| Compound | Space group | Case | experiment | Theory | Remark | Result |
|---|---|---|---|---|---|---|
| ordered YSc1.5Al0.5N3 | Pm, monoclinic | S(N) center (site 1 of 6), 1 in 12 | - | hybrid DFT (HSE06) | - | computed widest gap near the Fermi level 1.198 eV; computed gap between filled and empty levels 0.000 eV |
| alpha-zinc orthovanadate | - | Au(Zn) center (site 2 of 2), 1 in 6 | undoped Zn3V2O8 (Cmce): band gap = 2.96 eV (powder, UV-vis absorption edge with integrating sphere) | DFT (r2SCAN) | doubtful | computed widest gap near the Fermi level 0.812 eV |
| Cd2ZnTe3 | Cc | Ag substituting for Cd (site 1 of 2), 1 in 12 | - | SCAN+rVV10 | - | computed widest gap near the Fermi level 0.991 eV; computed gap between filled and empty levels 0.000 eV |
| SrCrF5 | C2/c | neutral F interstitial, 28-atom cell | - | r²SCAN+rVV10 | - | computed widest gap near the Fermi level 2.176 eV; computed gap between filled and empty levels 0.082 eV |
| InAl2B3N6 | Cm, monoclinic | B(i)^0 center, 36-atom cell | - | WC | doubtful: the moment doesn't fit the electron count, so bands are partly filled on this k-mesh | computed widest gap near the Fermi level 0.865 eV; computed gap between filled and empty levels 0.000 eV |
| CuZn2AlS4 | I-42m, tetragonal | Pb(Al) center, 1 in 5 | - | DFT (PBEsol) | - | computed widest gap near the Fermi level 1.145 eV; computed gap between filled and empty levels 0.000 eV |
| K2PtCl6-type potassium hexahydridosilicate | - | - | - | DD-RSH-CAM | - | computed widest gap near the Fermi level 4.523 eV; computed gap between filled and empty levels 4.523 eV |
| AuCoS2 | P2/c, monoclinic | S(Au)^0 center, 32-atom cell | - | hybrid DFT (HSE06) | - | computed widest gap near the Fermi level 1.037 eV; computed gap between filled and empty levels 0.000 eV |
| ScIn7N8 | C2/m | neutral Sc-on-In antisite (site 3 of 4), 32-atom cell | - | r²SCAN+D3(BJ)-ATM | - | computed widest gap near the Fermi level 0.896 eV; computed gap between filled and empty levels 0.896 eV |
| WMo2S3Se3 | P3m1, trigonal | - | - | PBE0-1/3 | - | computed widest gap near the Fermi level 2.055 eV; computed gap between filled and empty levels 2.055 eV |
| Cs2KIrBr6 | Fm-3m, cubic | - | - | hybrid DFT (HSE06) | - | computed widest gap near the Fermi level 3.040 eV; computed gap between filled and empty levels 3.040 eV |
| MgGe2O5 | C2/c, monoclinic | Sb(Ge) center (4-fold site), 1 in 8 | - | DD-PBE0 | - | computed widest gap near the Fermi level 2.261 eV; computed gap between filled and empty levels 2.098 eV; net spin moment of the cell 1 μB; largest spin moment on one atom 0.202 μB |
| BaBS3 | P1, triclinic | V(B)^0 center (site 2 of 2), 30-atom cell | - | DFT (PBEsol) | doubtful: the moment doesn't fit the electron count, so bands are partly filled on this k-mesh | computed widest gap near the Fermi level 1.544 eV; computed gap between filled and empty levels 0.000 eV |
| ScAgSnS4 | Imma | - | - | DFT (r2SCAN) | - | computed widest gap near the Fermi level 0.367 eV; computed gap between filled and empty levels 0.367 eV |
| YAlO3 | Pnma | Ta substituting for Y, 1 in 8 | - | hybrid DFT (HSE06) | - | computed widest gap near the Fermi level 4.279 eV; computed gap between filled and empty levels 2.308 eV; net spin moment of the cell 2 μB |
| 2H delafossite CuAlO2 | - | Bi substitutional on Al, on 1 of 8 sublattice sites | - | MGGAC | - | computed widest gap near the Fermi level 1.515 eV; computed gap between filled and empty levels 1.515 eV |
| H2CuSe2O6 | P2_1/c, monoclinic | - | - | hybrid DFT (HSE06) | not the ground state; doubtful | computed widest gap near the Fermi level 3.613 eV |
| tetragonal silver indium sulfide | - | Ga(In) center, 1 in 10 | undoped AgInS2 (chalcopyrite, I-42d): band gap = 1.9 eV (298 K, low-temperature form) | MS2 | - | computed widest gap near the Fermi level 0.726 eV; computed gap between filled and empty levels 0.726 eV |
| Ti3SiO8 | Pm, monoclinic | - | - | GW (G₀W₀@PBEsol) | - | computed widest gap near the Fermi level 4.971 eV; computed gap between filled and empty levels 4.971 eV |
| bridgmanite (magnesium metasilicate) | Pnma, orthorhombic | As(O) center (4-fold site), 1 in 24 | undoped MgSiO3 (enstatite, Pbca): band gap = 8.8 eV (300 K, normal-incidence specular reflectance) | r²SCAN+SOC | - | computed widest gap near the Fermi level 2.104 eV; computed gap between filled and empty levels 1.275 eV |
| half-Heusler TaIrGe | - | Co(Ir) center, 1 in 8 | undoped TaIrGe (cubic half-Heusler (LiAlSi-type), F-43m): band gap = 1.64 eV (ceramic, 300 K, UV-vis diffuse reflectance) | hybrid DFT (HSE06) | - | computed widest gap near the Fermi level 1.658 eV; computed gap between filled and empty levels 1.658 eV |
| Cd5HgS3Se3 | Cm, monoclinic | V(Se)^0 center (site 3 of 3), 36-atom cell | - | DFT (PBEsol) | - | computed widest gap near the Fermi level 1.018 eV; computed gap between filled and empty levels 1.018 eV |
| Cd3ZnTe4 | Pm | - | - | EV93 | - | computed widest gap near the Fermi level 1.284 eV; computed gap between filled and empty levels 1.284 eV |
| CaCr2O6 | C2/m, monoclinic | Sc(Ca) center, 1 in 4 | - | HSE12 | - | computed widest gap near the Fermi level 1.351 eV; computed gap between filled and empty levels 0.000 eV; net spin moment of the cell 9 μB; largest spin moment on one atom 1.655 μB |